Calculated properties

1. CuF2 [Pmmn, no. 59]: r²SCAN+rVV10 atomic volume 11.4 A^3/atom; vs lab value: CuF2 (P21/c): volume 11.57 Å³/atom (diffraction)
2. CsSbTeSe [Pm, no. 6]: r²SCAN+rVV10 atomic volume 39.2 A^3/atom
3. B7Se2 [C2/m, no. 12]: r²SCAN+rVV10 atomic volume 11.4 A^3/atom
4. AgTlTe [P6_3/mmc, no. 194]: PBE atomic volume 31.4 A^3/atom; vs lab value: AgTlTe (Pnma): volume 27.44 Å³/atom (diffraction)
5. Ni8Mn3Sb5 [Pm-3m, no. 221]: r2SCAN atomic volume 14.5 A^3/atom
6. MgRbSb [P4/nmm, no. 129]: PBE atomic volume 34.8 A^3/atom
7. L12 Cu3Pt: r2SCAN atomic volume 12.5 A^3/atom
8. HfAu2Cl4F2 [Fmmm, no. 69]: r2SCAN atomic volume 25.6 A^3/atom
9. Ta3N4 [I-43d, no. 220]: PBE atomic volume 10.0 A^3/atom
10. VSbO4 [P1, no. 1]: r²SCAN+rVV10 atomic volume 11.5 A^3/atom
11. Au3Cs3Sb2 [R-3m, no. 166]: HSE06 atomic volume 38.6 A^3/atom
12. TiCrAl6 [P4/mmm]: r2SCAN atomic volume 15.1 A^3/atom
13. SnLi2Na2O4 [Cmcm, no. 63]: r2SCAN atomic volume 12.6 A^3/atom
14. Y3O3N [Pm-3m, no. 221]: r2SCAN atomic volume 14.9 A^3/atom
15. RbAuUSe3 [Cmcm]: r²SCAN+rVV10 atomic volume 28.0 A^3/atom
16. CoRbO2 [I-42d, no. 122]: HSE06 atomic volume 16.3 A^3/atom
17. WB [P2_13, no. 198]: PBE atomic volume 11.4 A^3/atom; vs lab value: WB (I41/amd): volume 10.27 Å³/atom (diffraction)
18. LaB4 [P4/mbm]: r2SCAN atomic volume 11.2 A^3/atom; vs lab value: volume 11.21 Å³/atom (diffraction)
19. CoSi2O5 [Pc, no. 7]: r²SCAN+U atomic volume 13.6 A^3/atom
20. VLi2SiO5 [P4/nmm, no. 129]: PBEsol atomic volume 9.9 A^3/atom; vs lab value: volume 9.98 Å³/atom (293 K, diffraction)
21. Fe3RbO5 [P-1, no. 2]: r2SCAN atomic volume 12.4 A^3/atom
22. PdLaSb [P6_3/mmc, no. 194], spin polarization neglected: r2SCAN atomic volume 25.6 A^3/atom
23. wolframite-type NbScO4 [P2/c, no. 13]: PBE atomic volume 11.9 A^3/atom
24. TbNbO4 [C2/c]: PBE atomic volume 12.8 A^3/atom; vs lab value: volume 12.99 Å³/atom (296 K, diffraction)
25. MgCl2O8 [I-4m2, no. 119]: r2SCAN atomic volume 11.7 A^3/atom; vs lab value: MgCl2O8 (P21/c): volume 12.82 Å³/atom (296 K, diffraction)
26. Ni2MgGd2 [P4/mbm, no. 127]: r2SCAN atomic volume 20.5 A^3/atom
27. fluorite-type PrH2: PBE atomic volume 14.3 A^3/atom; vs lab value: volume 13.80 Å³/atom (diffraction)
28. brown-phase CuLa2BaO5: PBE atomic volume 15.5 A^3/atom
29. half-Heusler AuLiSb: r2SCAN atomic volume 21.1 A^3/atom
30. PaCI [C2/m]: r²SCAN+rVV10 atomic volume 24.2 A^3/atom
31. VI2 [Pnma, no. 62]: r²SCAN+rVV10 atomic volume 31.5 A^3/atom
32. In4Cu5S9 [C2, no. 5]: PBE atomic volume 21.4 A^3/atom